Computed values

## Cs2TeSe2 (Cmc2_1)
r2SCAN+rVV10 results
formation energy per atom: -1.04 eV atom⁻¹

## orthorhombic antimony(III) selenide (Pnma), temperature: 300
r2SCAN+rVV10 results
maximum directional lattice thermal conductivity at 300 K from the Boltzmann transport equation with r2SCAN: 1.86 W/(m K)
average lattice thermal conductivity κL at 300 K without isotope scattering (Boltzmann transport equation, r2SCAN): 1.01 W/(m K)
4ph scattering rate Γ_4ph normalised by the total rate for heat-carrying modes at 300 K (BTE with r2SCAN force constants): 10.3 %
phonon mean free path at 50% cumulative lattice thermal conductivity at 300 K (BTE, r2SCAN): 12.5 nm
κ_lat along the a axis at 300 K from the phonon Boltzmann equation in r2SCAN: 0.42 W/(m K)
r2SCAN lattice thermal conductivity κL in the b direction at 300 K from the phonon Boltzmann equation: 1.86 W/(m K)
experiment: thermal conductivity = 1 W/(m K) (300 K)

## Y-Au-Sn compound Y2Au2Sn (P4_2/mnm)
r2SCAN results
volume: 23.3 Å³ per atom

## Mn3Fe4Co8Ga (Pm-3m)
r2SCAN results
formation energy per atom: -0.22 eV atom⁻¹

## CaPd4As2 (P42/mnm), (221) surface
r2SCAN results
surface energy σ: 1.05 J/m^2

## Bi2Hg4TaO3F7 (Pc)
r2SCAN+rVV10 results
modulus of rigidity (G): 18 GPa
Young's modulus: 50 GPa

## magnesium nickel beryllium germanide Mg2NiBeGe2 (P-4m2), spin-orbit: if heavy
r2SCAN results
300 K resistivity of 8-nm-wide square nanowires from r2SCAN, corrected for spin-orbit interaction where applicable: 25.0 μΩ-cm

## yttrium iridium selenide YIrSe3 (Pnma)
HSE06+D3 results
magnetic moment: 0.00 μB per atom

## aluminum rhodium selenide AlRhSe3 (R3m)
TASK results
computed difference between the minimum direct gap and the fundamental gap with the TASK functional: 0.17 eV

## magnesium indium hydride Mg3InH2 (P4mm)
r2SCAN results
incompressibility: 48 GPa

## lithium calcium lanthanum telluride Li12Ca2La2Te3 (R-3m)
r2SCAN results
magnetic moment: 0.00 μB per atom

## GeSe2 (germanium(IV) selenide) (P-3m1)
r2SCAN+rVV10 results
ρ_calc: 5.55 g/cc
atomization energy per atom: 3.33 eV atom⁻¹
density of states at the Fermi level: 0.075 per eV per atom
experiment: GeSe2 (amorphous): density = 4.16 g/cm³ (293 K); GeSe2 (phase not stated): cohesive energy = 3.14 eV per atom (heats of formation)

## strontium cadmium oxide SrCd3O4 (Cmmm)
HSE06 results
volume: 13.9 Å³ per atom

## Cs2WO4 (C2/m)
r2SCAN results
formation energy per atom: -2.38 eV atom⁻¹

## NaSrLaZn3O6 (Pna2_1)
r2SCAN results
formation energy per atom: -2.26 eV atom⁻¹

## yttrium indium sulfide YIn2S4 (Imma)
r2SCAN+rVV10 results
ρ_calc: 4.28 g/cc
decomposition energy ΔEd (compound minus competing phases): 106 meV per atom
atomization energy per atom: 4.38 eV atom⁻¹
density of states at the Fermi level: 0.31 per eV per atom

## calcium praseodymium selenide CaPrSe2 (P4/mmm)
r2SCAN results
remark: 4f levels left out
computed energy gap: 0.00 eV

## O3-NaRhO2, temperature: 600, bands: hse06, doping: 21
Boltzmann transport with scattering in proportion to the density of states (r2SCAN's bands fitted to HSE06's, with spin-orbit coupling) results
thermopower at 600 K for electron doping of 10²¹ cm⁻³ in the DOS scattering model: -100 uV/K
Seebeck coefficient at 600 K and a hole concentration of 10²¹ cm⁻³ with a scattering rate proportional to the density of states: 259 uV/K

## ZrBr2 (R-3m), temperature: 600, bands: hse06, carriers: electrons, doping: 19
strained cells' levels (r2SCAN, without spin-orbit coupling) results
deformation potential constant E1 for electrons: 2.5 eV

## tantalum chromium silicide Ta4CrSi3 (I4/mcm)
r2SCAN results
Δω = ω(compressed) − ω0 of the highest Raman-active mode at 1% linear compression: 20.9 1/cm

## cadmium indium titanium oxide CdIn2TiO6 (R3)
r2SCAN results
magnetic moment: 0.00 μB per atom

## Mn-Co-Al-Sn compound Mn2Co4AlSn (R-3m), (11-20) surface plane
r2SCAN results
surface energy σ: 1.99 J/m^2

## Zn2SnSiN4(2 1 3) slab (I-4)
r2SCAN results
remark: may be polar
surface energy σ: 2.16 J/m^2

## HfTe5 (hafnium pentatelluride) (Cmcm)
vdW-DF3-opt2 results
volume: 38.9 Å³ per atom
experiment: volume = 32.95 Å³/atom (diffraction)

## As2Te2Se (R-3m)
HSE06 results
computed energy gap: 0.82 eV
experiment: As2Te2Se (amorphous): optical gap = 1.2 eV (absorption gap extrapolated to 0 K)

## LiMg6CoTa4O18 (P3)
HSE06 results
computed minimum direct band gap: 4.16 eV
computed band gap including spin-orbit coupling: 4.09 eV

## Al4GeSiAs4 (R3m), temperature: 300, mass of: Si, mass: 69.7
Boltzmann equation in r2SCAN, with Si's mass set to 69.7 results
directionally averaged κL at 300 K from the r2SCAN phonon BTE with one element's mass altered: 56.66 W/(m K)
phonon thermal conductivity κph in the highest-κ direction at 300 K, from the Boltzmann equation with r2SCAN and a modified mass for one element: 63.24 W/(m K)
lattice thermal conductivity along the least conductive direction at 300 K (BTE, r2SCAN, one element's atomic mass modified): 43.51 W/(m K)
lattice thermal conductivity anisotropy κ_max/κ_min at 300 K with one element's mass changed (BTE, r2SCAN): 1.45
κ_lat (avg., isotopically pure, 300 K, r2SCAN-BTE, mass of one element modified): 58.56 W/(m K)
mean relative phonon linewidth at 300 K (BTE, r2SCAN, one element's mass changed): 0.27 %

## Sb6Te2Se (R-3m)
r2SCAN+rVV10 results
volume: 32.2 Å³ per atom

## Sc-Ag compound ScAg3 (I4/mmm)
r2SCAN results
magnetic moment: 0.00 μB per atom

## strontium lanthanum aluminum oxide Sr3LaAl3O9 (R3c)
HSE06 results
formation energy per atom: -3.05 eV atom⁻¹

## LaAl2Si2 (P-3m1)
PBEsol results
modulus of rigidity (G): 41 GPa
Young's modulus: 104 GPa

## sodium zinc phosphide Na4ZnP2 (R-3m)
G0W0 with spin-orbit coupling results
computed energy gap: 2.19 eV